DFT results

| formula | space group | system | functional | remark | me* [m_0] | experimental value |
|---|---|---|---|---|---|---|
| AlBN₂ | P3m1 | - | GLLB-SC | - | 0.49 | - |
| GaAs | - | at 2 GPa | DFT-PBEsol | - | 0.04 | GaAs (zinc blende, F-43m) at ambient pressure: electron mass 0.067 m_e (0 K) |
| SrCaMg₄Sb₄ | C2/m | - | revTPSS | doubtful | 0.30 | - |
| LiF | - | - | DFT-PBE | - | 0.84 | - |
| AlN | - | +1% uniaxial strain along [11-20] | DFT-PBE | - | 0.29 | - |
| hexagonal Li3P | P63/mmc | - | DFT-PBE | - | 0.30 | - |
| zinc-blende ZnSe | F-43m | - | AM05+U | - | 0.13 | electron mass 0.14 m_e (zincblende, 300 K) |
| ZnO | - | +2.25% biaxial strain in the (0001) plane, other dimensions held | DFT (LDA) | - | 0.16 | unstrained ZnO (P63mc): electron mass 0.24 m_e (298 K) |
| luzonite-type InGa₃P₄ | - | - | DFT (LDA) | - | 0.13 | - |
| PbTiO₃ | P4mm | at 8 GPa | DFT (LDA) | doubtful | 0.66 | - |
| CdTe | - | -3% uniaxial strain along [111], other dimensions held | DFT-PBEsol | - | 0.06 | unstrained CdTe (F-43m): electron mass 0.096 m_e |
| wurtzite ZnS | P6₃mc | -3% uniaxial strain along [0001], other dimensions held | DFT-r2SCAN | - | 0.20 | unstrained ZnS (P63mc): electron mass 0.28 m_e (experimental value quoted from Madelung's 1992 compilation) |
| YGaN₂ | P3m1 | - | DFT (LDA) | - | 0.16 | - |
| TiSiC₂ | P3m1 | - | DFT-r2SCAN | doubtful | 0.30 | - |
| cubic K₃Sb | - | - | WC | - | 0.12 | - |
| zincblende SiGe | - | - | GLLB-SC | - | 0.27 | - |
| AlAs | - | - | revPBE | - | 0.32 | electron mass 0.35 m_e (zincblende, 300 K) |
| cubic SrF2 | Fm-3m | - | DFT-PBEsol | - | 0.51 | - |
| Cd₃HgS₄ | P4̄m2 | - | DFT-PBE | - | 0.07 | - |
| anatase (TiO₂) | - | +2% biaxial strain in the (001) plane | DFT-PBE | - | 0.60 | unstrained TiO2 (anatase, I41/amd): electron mass 1 m_e (smallest effective mass, slightly oxygen-deficient) |
| zinc-blende BeSe | F-43m | - | DFT-PBE | - | 0.35 | - |
| Li₂ZrN₂ | P3̄m1 | - | DFT-PBEsol | - | 0.71 | - |
| ScInN₂ | P4/mmm | - | DFT-PBE | - | 0.10 | - |
| wurtzite BP | - | - | WC | - | 0.34 | BP (zincblende, F-43m): electron mass 0.67 m_e (300 K) |